First-principles data

formula & symmetry & system & measured & functional & remark & result \\
\hline
triclinic Ba2B10O17 & P-1, No. 2 & - & - & r²SCAN shifted to the HSE06 gap & - & refractive index at 589 nm for light polarized at 15° to b 1.61; refractive index at 589 nm for light polarized at 26° to a 1.64; principal refractive index at 589 nm (axis inclined 36° to c) 1.67 \\
cubic CoTeSe & P213, No. 198 & - & - & DFT (r2SCAN) & - & EFG tensor eigenvalue V_zz for Co -2.22 ×10²¹ V/m²; η of the EFG at Co 0.00; absolute value of the nuclear quadrupole coupling constant of cobalt 22.5 MHz; highest zero-field quadrupole resonance frequency of the Co nuclei 4.82 MHz; EFG tensor eigenvalue V_zz for Te 46.9 ×10²¹ V/m²; η of the EFG at Te 0.00 \\
orthorhombic BaRuOF4 & Pbcm, No. 57 & - & - & DFT (r2SCAN) & - & largest sphere-integrated spin magnetic moment 0.93 Bohr magnetons; energy change from the most favourable altermagnetic order to the most favourable competing order -50 meV per magnetic atom \\
monoclinic AsP2BrO8 & C2/m, No. 12 & - & - & DFT (r2SCAN) & - & enthalpy of formation -1.58 eV per atom \\
orthorhombic Li3RhH4 & Cmcm, No. 63 & - & - & hybrid DFT (HSE06) & - & calculated minimum direct energy gap 1.15 eV; calculated electronic band gap E_g with SOC included 1.00 eV \\
tetragonal Ba11Os4O24 & I41/a, No. 88 & - & - & DFT (r2SCAN) & - & mean atoms-in-molecules (AIM) basin volume for Ba 22.9 Å^3; mean atoms-in-molecules (AIM) basin volume for Os 9.7 Å^3; mean atoms-in-molecules (AIM) basin volume for O 14.0 Å^3 \\
monoclinic Cu3Cr(PO4)4 & Pm, No. 6 & - & - & hybrid DFT (HSE06) & - & calculated minimum direct energy gap 1.52 eV \\
monoclinic CsK2ScF6 & P21/c, No. 14 & - & - & DFT (r2SCAN) & - & average electron effective mass 0.61 m_0 \\
cubic ZrRh3B & Pm-3m, No. 221 & - & - & DFT (r2SCAN) & - & Zr 4d PDOS at E_F (states/eV/Zr atom) 0.002; Rh 4d PDOS at E_F (states/eV/Rh atom) 0.015; B 2p PDOS at E_F (states/eV/B atom) 0.008 \\
monoclinic LiCuRhF6 & C2/c, No. 15 & - & - & r²SCAN shifted to the HSE06 gap & - & refractive index along the b axis at 589 nm 1.76; principal refractive index at 589 nm (axis inclined 28° to c) 1.82; refractive index at 589 nm for light polarized at 29° to a 1.88 \\
rhombohedral K8Na3Tl13 & R-3m, No. 166 & - & - & DFT (r2SCAN) & metallic, and in good metals electrons carry most of the heat & ratio of bulk modulus to shear modulus 1.64; v_l 2.23 km/s; v_t 1.29 km/s; average elastic wave velocity v_m 1.43 km/s; Debye temperature θ_D 131 K; minimum lattice thermal conductivity κ_min 0.25 W/m-K \\
monoclinic BaTiS3 (barium titanium sulfide) & Cc, No. 9 & - & - & r²SCAN + spin-orbit coupling & - & spin-splitting energy ΔE (VB) 0.00 meV; conduction-band spin splitting 0.00 meV \\
tetragonal HfZr2TiO & P4/mmm, No. 123 & - & - & DFT (r2SCAN) & - & cohesive energy per atom with spin-orbit coupling (SOC) 6.10 eV per atom \\
orthorhombic La3InSn6 & Cmmm, No. 65 & 119Sn Mössbauer spectroscopy & - & DFT (r2SCAN) & - & average Mössbauer isomer shift (IS) referenced to CaSnO3 or SnO2 2.31 mm/s \\
tetragonal Mg4NiRh & P4/mmm, No. 123 & - & - & DFT (r2SCAN) & - & NN Mg–Ni separation 2.65 Å; NN Mg–Rh separation 2.65 Å \\
tetragonal Ni7SnSb2 & I4/mmm, No. 139 & - & - & DFT (r2SCAN) & - & ρλ product along the least favorable axis 22.1 ×10⁻¹⁶ Ω m² \\
NbV2Sb & P42/mmc & - & - & DFT (r2SCAN) & - & abs(m_spin) on V (SOC) 0.68 Bohr magnetons \\
triclinic Cs2Zn5(HPO4)6·4H2O & P-1, No. 2 & - & - & r²SCAN+rVV10 & - & enthalpy of formation -1.84 eV per atom \\
cubic Bi2Co2O7 & Fd-3m, No. 227 & - & - & r²SCAN+U & - & Drude plasma energy ħΩ_p 0.45 eV; root-mean-square Fermi velocity 0.90 ×10⁵ m/s; interconnect figure of merit ρλ 322 ×10⁻¹⁶ Ω m²; spin polarisation of the current -87 % \\
tetragonal Sc4Pd5Al & P4/mmm, No. 123 & - & - & DFT (r2SCAN) & - & occupation n_3d per Sc atom 1.7; DOS-weighted average of E − E_F over occupied Sc 3d states -2.50 eV; occupation n_4d per Pd atom 9.3; DOS-weighted average of E − E_F over occupied Pd 4d states -3.76 eV; occupation n_3p per Al atom 2.2; DOS-weighted average of E − E_F over occupied Al 3p states -3.77 eV \\
La6PtO12 & R-3 & - & - & DFT (r2SCAN) & - & cohesive energy per atom with spin-orbit coupling (SOC) 6.32 eV per atom \\
hexagonal ScZnAl & P63/mmc, No. 194 & - & - & DFT (r2SCAN) & - & magnetization M 0.07 Bohr magnetons per atom \\
rhombohedral PuMn2 & R-3m, No. 166 & - & PuMn2 (Fd-3m): volume 16.14 Å³/atom (diffraction) & DFT (r2SCAN) & - & volume 18.1 Å³ per atom \\
Ba2ZnTeO6 & Fm-3m & - & - & DFT (r2SCAN) & - & m*_DOS (electrons) 0.24 m_0; effective density of states for electrons at T = 300 K 2.9e+18 per cm³; energy offset of the second conduction band from the first 4.15 eV; hole effective mass 2.2 m_0; hole density-of-states effective mass 7.1 m_0; effective density of states for holes at T = 300 K 4.8e+20 per cm³ \\
hexagonal Al2(SeO3)3·6H2O & P-62c, No. 190 & - & - & r²SCAN+rVV10 & - & occupation n_2p per O atom 5.0; barycentre of the filled part of the O 2p band referenced to the valence band edge E_v -3.10 eV \\
monoclinic FeNb4V3Se20 & Pm, No. 6 & - & - & r²SCAN+rVV10 & - & Fe 3d PDOS at E_F (states/eV/Fe atom) 0.51; Nb 4d PDOS at E_F (states/eV/Nb atom) 0.50; V 3d PDOS at E_F (states/eV/V atom) 0.86; Se 4p PDOS at E_F (states/eV/Se atom) 0.17 \\
tetragonal Ni4ZnAl5 & P4/mmm, No. 123 & - & - & DFT (r2SCAN) & - & NN Ni–Al separation 2.44 Å; NN Zn–Al separation 2.70 Å \\
Lu2O2(CO3) & Cmcm & - & - & DFT (r2SCAN) & - & mean atoms-in-molecules (AIM) basin volume for Lu 11.8 Å^3; mean atoms-in-molecules (AIM) basin volume for C 3.2 Å^3; mean atoms-in-molecules (AIM) basin volume for O 13.0 Å^3 \\
TiPt7Ge2 & I4/mmm & - & - & DFT (r2SCAN) & - & occupation n_3d per Ti atom 2.7; DOS-weighted average of E − E_F over occupied Ti 3d states -3.26 eV; occupation n_5d per Pt atom 9.0; DOS-weighted average of E − E_F over occupied Pt 5d states -3.79 eV; occupation n_4s per Ge atom 1.4; DOS-weighted average of E − E_F over occupied Ge 4s states -10.11 eV \\
hexagonal Rb3Mo2Br9 & P63/mmc, No. 194 & - & - & r²SCAN+U+rVV10 & - & mean atoms-in-molecules (AIM) basin volume for Rb 29.4 Å^3; mean atoms-in-molecules (AIM) basin volume for Mo 15.0 Å^3; mean atoms-in-molecules (AIM) basin volume for Br 36.5 Å^3 \\
monoclinic FeTa2O6 (iron(II) tantalate) & P2, No. 3 & - & - & r²SCAN+U & - & NN Ta–O separation 1.85 Å; NN Fe–O separation 2.00 Å \\
cubic CsTe2O6 & Fd-3m, No. 227 & - & - & DFT (r2SCAN) & - & Re ε_r at 633 nm wavelength -0.45; dielectric loss factor ε″ at 633 nm wavelength 0.89 \\